Computed values

Formula & Space group & System & Theory & Remark & Result & expt. \\
\hline
CaZnSi & #129 & - & HSE06 hybrid DFT & - & mean density of states in a window of roughly ±0.2 eV centred on EF 0.178 states/eV per atom & - \\
MoCoAl2 & #123 & - & DFT-LDA & not the ground state; doubtful & mean density of states in a window of roughly ±0.2 eV centred on EF 0.882 states/eV per atom; mean Fermi speed 2.692 10⁵ m/s & - \\
Ta2AuMg & P4/mmm & on the lattice of Ta2AuAl & WC & - & mean density of states in a window of roughly ±0.2 eV centred on EF 0.616 states/eV per atom; mean Fermi speed 5.069 10⁵ m/s & - \\
Ag2Ga2S3Te & P3m1 & on the lattice of In2Ga2S3Te & HSE06+D3(BJ) & - & mean density of states in a window of roughly ±0.2 eV centred on EF 0.321 states/eV per atom & - \\
V3B4 & #71 & +2% uniaxial strain parallel to [100] & AM05 & - & mean density of states in a window of roughly ±0.2 eV centred on EF 0.413 states/eV per atom & - \\
Mo2GaC & #160 & - & LDA (VWN) & - & mean density of states in a window of roughly ±0.2 eV centred on EF 0.542 states/eV per atom; mean Fermi speed 4.416 10⁵ m/s & - \\
Zr4PtZn & #65 & - & WC & - & mean density of states in a window of roughly ±0.2 eV centred on EF 0.727 states/eV per atom & - \\
Ti2V3Ni & #166 & - & HSE12 & - & mean density of states in a window of roughly ±0.2 eV centred on EF 0.532 states/eV per atom & - \\
CaZn5P4 & P-3m1 & - & DFT (PBEsol) & - & mean density of states in a window of roughly ±0.2 eV centred on EF 0.115 states/eV per atom & - \\
CuGaGe & #216 & - & r2SCAN meta-GGA & - & mean density of states in a window of roughly ±0.2 eV centred on EF 0.304 states/eV per atom; mean Fermi speed 11.42 10⁵ m/s; modulus of rigidity (Hill average) 28.66 GPa; Young's modulus E in the Hill approximation 78.11 GPa; elastic stiffness coefficient c11 120.6 GPa; elastic stiffness coefficient c12 82.23 GPa & - \\
HfIn & #11 & at the lattice parameters of NbIn & BLYP & - & mean density of states in a window of roughly ±0.2 eV centred on EF 0.817 states/eV per atom; mean Fermi speed 3.362 10⁵ m/s & - \\
VMoN2 & #58 & - & optB88-vdW & - & mean density of states in a window of roughly ±0.2 eV centred on EF 0.480 states/eV per atom & - \\
SrPd2Ga3 & #191 & - & HSE06 hybrid DFT & - & mean density of states in a window of roughly ±0.2 eV centred on EF 0.465 states/eV per atom & - \\
Zr2PtH2 & #139 & - & r2SCAN meta-GGA & - & mean density of states in a window of roughly ±0.2 eV centred on EF 0.672 states/eV per atom; direction-averaged Drude plasma frequency 5.250 eV; in-plane Drude plasma frequency 5.564 eV; c-axis Drude plasma frequency 4.559 eV; mean ρ0 × λ over crystal directions 8.427 10⁻¹⁶ Ω m²; product of resistivity and electron mean free path in the ab plane 7.936 10⁻¹⁶ Ω m² & - \\
ZrAuZn4 & #191 & - & DFT (PBEsol) & - & mean density of states in a window of roughly ±0.2 eV centred on EF 0.398 states/eV per atom & - \\
CuZn2Ge & #25 & - & HSE06 hybrid DFT & - & mean density of states in a window of roughly ±0.2 eV centred on EF 0.239 states/eV per atom; mean Fermi speed 10.31 10⁵ m/s & - \\
MoNi3Zn2 & #123 & - & OFR2 & - & mean density of states in a window of roughly ±0.2 eV centred on EF 0.607 states/eV per atom & - \\
molybdenum (Mo) & #229 & +0.5% uniaxial strain parallel to [110] & DFT (PBEsol) & - & mean density of states in a window of roughly ±0.2 eV centred on EF 0.619 states/eV per atom; mean Fermi speed 8.024 10⁵ m/s; direction-averaged Drude plasma frequency 8.789 eV; mean ρ0 × λ over crystal directions 5.931 10⁻¹⁶ Ω m²; total energy per atom referenced to zero strain 0.421 meV per atom; uniaxial stress (+ tensile, − compressive) 1.659 GPa & Mo (Im-3m): product of resistivity and mean free path = 6.2 10⁻¹⁶ Ω m² (film, 295 K, by Fuchs' model, Fuchs-Sondheimer fit of resistivity against thickness); unstrained Mo (Im-3m): plasma energy = 7.5 eV \\
BaSrAuGe & #160 & at the lattice parameters of BaSrCuGe & DFT (PBEsol) & - & mean density of states in a window of roughly ±0.2 eV centred on EF 0.728 states/eV per atom; mean Fermi speed 3.252 10⁵ m/s; direction-averaged Drude plasma frequency 2.933 eV; in-plane Drude plasma frequency 3.381 eV; c-axis Drude plasma frequency 1.712 eV; mean ρ0 × λ over crystal directions 24.34 10⁻¹⁶ Ω m² & - \\
LaPdGa6 & #123 & - & DFT-LDA & doubtful & mean density of states in a window of roughly ±0.2 eV centred on EF 0.304 states/eV per atom & - \\
Y3B2 & #166 & - & optB88-vdW & - & mean density of states in a window of roughly ±0.2 eV centred on EF 1.103 states/eV per atom & - \\
Nb2SiC & #194 & at the lattice parameters of Nb2GaC & DFT (PBEsol) & - & mean density of states in a window of roughly ±0.2 eV centred on EF 0.522 states/eV per atom & - \\
FeCoS2 & #115 & at the lattice parameters of MnCoS2 & SOGGA & - & mean density of states in a window of roughly ±0.2 eV centred on EF 0.460 states/eV per atom; mean Fermi speed 3.580 10⁵ m/s & - \\
AgTaWMo & #6 & - & r2SCAN+rVV10 & - & mean density of states in a window of roughly ±0.2 eV centred on EF 0.759 states/eV per atom; mean Fermi speed 3.580 10⁵ m/s & - \\
Zr2InSn & P4/mmm & - & HSE06 hybrid DFT & - & mean density of states in a window of roughly ±0.2 eV centred on EF 0.431 states/eV per atom; mean Fermi speed 5.997 10⁵ m/s; modulus of rigidity (Hill average) 31.90 GPa; Young's modulus E in the Hill approximation 86.64 GPa; elastic stiffness coefficient c11 183.2 GPa; elastic stiffness coefficient c12 45.79 GPa & - \\
MgMnNi4Au2N2 & #139 & -3% biaxial strain in (100), no Poisson relaxation & HSE03 & not the ground state & mean density of states in a window of roughly ±0.2 eV centred on EF 0.153 states/eV per atom; spin polarization near the Fermi level -14.91 %; maximum spin magnetic moment on a single atom 3.373 μ_B & - \\
Pt3Pd3GeSi2 & #189 & - & HSE03+SOC & - & mean density of states in a window of roughly ±0.2 eV centred on EF 0.159 states/eV per atom & - \\
SrMg6Y & P4/mmm & on the lattice of CaMg6Y & DFT-LDA & - & mean density of states in a window of roughly ±0.2 eV centred on EF 0.854 states/eV per atom & - \\
MoRh2Al & #123 & - & WC+SOC & - & mean density of states in a window of roughly ±0.2 eV centred on EF 0.394 states/eV per atom; mean Fermi speed 5.052 10⁵ m/s & - \\
Hg2OS & #8 & at the lattice parameters of Cd2OS & r2SCAN+D3(BJ)-ATM & - & mean density of states in a window of roughly ±0.2 eV centred on EF 0.042 states/eV per atom & - \\
TiCu3 & Pm-3m & on the lattice of TiPd3 & DFT (PBEsol) & - & mean density of states in a window of roughly ±0.2 eV centred on EF 1.464 states/eV per atom; mean Fermi speed 2.361 10⁵ m/s; spin polarization near the Fermi level 36.49 %; maximum spin magnetic moment on a single atom 0.751 μ_B & - \\
LaScNi2Sn2 & #164 & - & DFT (PBEsol) & - & mean density of states in a window of roughly ±0.2 eV centred on EF 0.490 states/eV per atom; modulus of rigidity (Hill average) 48.18 GPa; Young's modulus E in the Hill approximation 123.8 GPa; elastic stiffness coefficient c11 182.9 GPa; elastic stiffness coefficient c12 89.60 GPa; elastic stiffness coefficient c13 50.86 GPa & - \\